Calculated properties

MgPt6Sn (P4/mmm) | MACE-MPA-0 (machine-learned potential) | softest optical mode frequency at q = 0 (negative if unstable): 68.23 cm^-1
orthorhombic Au4AgSn3 (Pmm2) | HSE06 hybrid DFT | softest optical mode frequency at q = 0 (negative if unstable): 25.49 cm^-1
cubic Ba2MgTeO6 (Fm-3m) | DFT (PBEsol) | bulk modulus B_0: 125 GPa
trigonal Sn3Pt2S8Se2 (P3m1) | HSE06+D3(BJ) | formation energy: -0.54 eV atom⁻¹
triclinic ordered CuGa0.5Al0.5Se0.5S1.5 (P1) | DFT (PBEsol) | bulk modulus B_0: 85 GPa
monoclinic yttrium orthoborate (P21/m), fixed LaBO3 cell | HSE06+BSE | E_b^exc of the direct-exciton ground state: 0.832 eV | energy of the lowest optically active exciton: 5.425 eV | refractive index at 589 nm including excitonic effects: 1.932
cubic Mg2Er (Fd-3m) | SevenNet-l3i5 (machine-learned potential) | mean atomic volume: 25.4 Å3/atom; vs expt.: Mg2Er (P63/mmc): volume = 25.20 Å³/atom (diffraction)
monoclinic magnesium fluorozirconate (C2/m) | DFT (PBEsol) | calculated E_gap: 6.94 eV
orthorhombic Pb2Ge3C (Imm2) | r2SCAN meta-GGA | near-Fermi-level density of states (DOS, window half-width ≈ 0.2 eV): 0.338 states/eV per atom
orthorhombic TaIrRhNi (Pmmm) | SevenNet-l3i5 (machine-learned potential) | mean atomic volume: 14.3 Å3/atom
hexagonal caesium magnesium bromide (P63/mmc), fixed CsMgI3 cell | PET-OMat-S (machine-learned potential) (remark: without LO-TO splitting) | highest optical phonon frequency at Γ: 263 cm^-1
tetragonal Cu3Al (I4/mmm) | r2SCAN meta-GGA (remark: without LO-TO splitting) | highest optical phonon frequency at Γ: 297 cm^-1
Al3Y (Pm-3m), on the lattice of Mg3Y | r2SCAN meta-GGA | calculated E_gap: 0.00 eV
orthorhombic LaMoN3 (Pmc21) | LAK | formation energy: -1.14 eV atom⁻¹
orthorhombic CaLaRuNi (Amm2) | PET-OMat-S (machine-learned potential) | VRH shear modulus G: 19.15 GPa | Young's modulus E in the Hill approximation: 50.64 GPa | isotropic Poisson ratio (VRH): 0.322 | longitudinal sound velocity v_l (polycrystalline): 3.494 km s⁻¹ | transverse wave speed c_T in a polycrystalline solid: 1.788 km s⁻¹ | elastic Debye temperature θ_D: 208.3 K
hexagonal TiNb5 (P-6m2) | HISS | calculated E_gap: 0.00 eV
SrPb2S3 (P-3m1) | DFT (PBEsol) | softest optical mode frequency at q = 0 (negative if unstable): 45.97 cm^-1
tetragonal BeHg2Zn2Se5 (I-4m2), under uniaxial strain of +2.4% in the [100] direction | HSE06 hybrid DFT | calculated E_gap: 1.28 eV
hexagonal SrPdCd (P-6m2) | SevenNet-l3i5 (machine-learned potential) | elastic stiffness c44: 15.38 GPa | isotropic Poisson ratio (VRH): 0.351 | longitudinal sound velocity v_l (polycrystalline): 2.948 km s⁻¹ | transverse wave speed c_T in a polycrystalline solid: 1.413 km s⁻¹ | elastic Debye temperature θ_D: 158.2 K
orthorhombic CaAlNO (Pmc21) | MVS | hole eff. mass (directional harmonic avg.): 1.246 mₑ
CdBe7S5Se3 (P3m1), +1.5% biaxial strain in the (0001) plane, other dimensions held | DFT (PBEsol) (remark: without LO-TO splitting) | highest optical phonon frequency at Γ: 622 cm^-1
corundum-type V2O3 (R-3c) | OFR2 | near-Fermi-level density of states (DOS, window half-width ≈ 0.2 eV): 0.659 states/eV per atom | spin polarisation near the Fermi level: 98.48 % | largest local spin magnetic moment μ_spin: 1.870 μ_B; vs expt.: ordered moment = 1.2 μB (for V)
trigonal MgAs2O6 (P-31m) | SevenNet-l3i5 (machine-learned potential) | elastic stiffness c44: 48.60 GPa | isotropic Poisson ratio (VRH): 0.273 | longitudinal sound velocity v_l (polycrystalline): 6.905 km s⁻¹ | transverse wave speed c_T in a polycrystalline solid: 3.859 km s⁻¹ | elastic Debye temperature θ_D: 584.6 K
cubic AgCu (Pm-3m) | vdW-DF-cx | formation energy: 0.12 eV atom⁻¹